DFT results

According to PET-OMat-S (machine-learned potential), inverse Heusler CoFe₂Ga (remark: without LO-TO splitting) has a highest Γ-point phonon frequency of 263 cm⁻¹.
At the PET-OMat-S (machine-learned potential) level, Cd₂HgS₄Zn (space group R3m, No. 160) (uniaxial [1-100] strain of +3%) (remark: without LO-TO splitting) shows a highest Γ-point phonon frequency of 301 cm⁻¹.
At the r2SCAN level, CuMg₄Pd (space group I422, No. 97) (remark: without LO-TO splitting) shows a highest Γ-point phonon frequency of 269 cm⁻¹.
According to SevenNet-l3i5 (machine-learned potential), Ni₃Ti₂ (space group C2/m, No. 12) (using the Ti₂Pt₃ cell parameters) (remark: without LO-TO splitting) has a highest Γ-point phonon frequency of 193 cm⁻¹.
At the PET-OMAD-S (machine-learned potential) level, RbRhSe₂ (space group R3m, No. 160) (remark: without LO-TO splitting) shows a highest Γ-point phonon frequency of 230 cm⁻¹.
At the MACE-MPA-0 (machine-learned potential) level, CuNi₄Sc (space group F-43m, No. 216) (pressure: 2 GPa) (remark: without LO-TO splitting) shows a highest Γ-point phonon frequency of 348 cm⁻¹.
According to LDA, AuI₂Rb₃ (space group Immm, No. 71) (remark: without LO-TO splitting) has a highest Γ-point phonon frequency of 100 cm⁻¹.
According to r2SCAN+D4, LiCd2GaS4 (space group I-42m) (on the lattice of LiZn2GaS4) (remark: without LO-TO splitting) has a highest Γ-point phonon frequency of 510 cm⁻¹.
At the PET-OMat-S+D3(BJ) (machine-learned potential) level, ScTaO4 (space group C2/c) (remark: without LO-TO splitting) shows a highest Γ-point phonon frequency of 805 cm⁻¹.
According to HISS, Al₃CaFe₂ (space group P4/mmm, No. 123) (using the CaRu₂Al₃ cell parameters) (remark: without LO-TO splitting) has a highest Γ-point phonon frequency of 318 cm⁻¹.
According to PBEsol, Br₂IK (space group R-3m, No. 166) (remark: without LO-TO splitting) has a highest Γ-point phonon frequency of 164 cm⁻¹.
At the r2SCAN level, CdBePH (space group P3m1) (remark: without LO-TO splitting) shows a highest Γ-point phonon frequency of 1358 cm⁻¹.
According to SG4, As₃SbSn₂Zn₂ (space group C2, No. 5) (remark: without LO-TO splitting) has a highest Γ-point phonon frequency of 238 cm⁻¹.
At the PBEsol level, NaO₂Y (space group C2/m, No. 12) (remark: doubtful: it relaxed to a cell whose proportions differ from the given one's by over 8%; without LO-TO splitting) shows a highest Γ-point phonon frequency of 474 cm⁻¹.
According to r2SCAN, AuPd₄ (space group Immm, No. 71) ((010) in-plane biaxial strain of +1.5%) (remark: without LO-TO splitting) has a highest Γ-point phonon frequency of 199 cm⁻¹.
According to SevenNet-0 (machine-learned potential), MgBeZn2O4 (space group P3m1) (remark: without LO-TO splitting) has a highest Γ-point phonon frequency of 905 cm⁻¹.
At the rVV10 level, Se₂V (space group R3m, No. 160) (remark: without LO-TO splitting) shows a highest Γ-point phonon frequency of 317 cm⁻¹.
According to r2SCAN, TaTe₄ (space group P4/mcc, No. 124) (applied [110]–[001] shear of +2.25%) (remark: without LO-TO splitting) has a highest Γ-point phonon frequency of 177 cm⁻¹.
At the vdW-DF2 level, Au₂LaMgZn₂ (space group P-3m1, No. 164) (remark: without LO-TO splitting) shows a highest Γ-point phonon frequency of 159 cm⁻¹.
At the PBEsol level, Pd₂Sn₂Sr (space group C2/m, No. 12) (remark: without LO-TO splitting) shows a highest Γ-point phonon frequency of 191 cm⁻¹.
At the r2SCAN level, I₂Sr (space group P-62m, No. 189) (remark: without LO-TO splitting) shows a highest Γ-point phonon frequency of 114 cm⁻¹.
At the PBEsol level, Cs2TaOF5 (space group I4mm) (remark: without LO-TO splitting) shows a highest Γ-point phonon frequency of 860 cm⁻¹.
At the PET-OMAD-S (machine-learned potential) level, L10 AuCu (uniaxial [100] strain of -1%) (remark: without LO-TO splitting) shows a highest Γ-point phonon frequency of 198 cm⁻¹.
According to HSE06, CoIn₂ (space group I4/mcm, No. 140) (remark: doubtful; without LO-TO splitting) has a highest Γ-point phonon frequency of 237 cm⁻¹.
According to PET-OMAD-S (machine-learned potential), fluorite-type PtSn₂ ((111) in-plane biaxial strain of -1%) (remark: without LO-TO splitting) has a highest Γ-point phonon frequency of 144 cm⁻¹.
At the r2SCAN level, Au₂CsF₃ (space group Immm, No. 71) (using the CsAg₂F₃ cell parameters) (remark: without LO-TO splitting) shows a highest Γ-point phonon frequency of 253 cm⁻¹.
At the LDA level, osbornite (NTi) ((111)-plane biaxial strain: +2%, cell clamped out of plane) (remark: without LO-TO splitting) shows a highest Γ-point phonon frequency of 513 cm⁻¹.
According to HSE06, RbLiWO4 (space group I-4) (-3.6% uniaxial strain along [001], other dimensions held) (remark: without LO-TO splitting) has a highest Γ-point phonon frequency of 987 cm⁻¹.
At the HSE06 level, CaCuMgSi₂ (space group I-4m2, No. 119) (using the CaAgMgSi₂ cell parameters) (remark: without LO-TO splitting) shows a highest Γ-point phonon frequency of 412 cm⁻¹.
At the PBEsol level, CdPt₃ (space group P-6m2, No. 187) (remark: without LO-TO splitting) shows a highest Γ-point phonon frequency of 193 cm⁻¹.
At the HSE06 level, ε-Hf₃N₂ (remark: without LO-TO splitting) shows a highest Γ-point phonon frequency of 531 cm⁻¹.
According to optB88-vdW, rock salt InN (space group Fm-3m, No. 225) (uniaxial [110] strain of +3%) (remark: without LO-TO splitting) has a highest Γ-point phonon frequency of 296 cm⁻¹. In experiments on InN (F-43m), the highest zone-centre phonon is 457 cm⁻¹ (film, Raman scattering).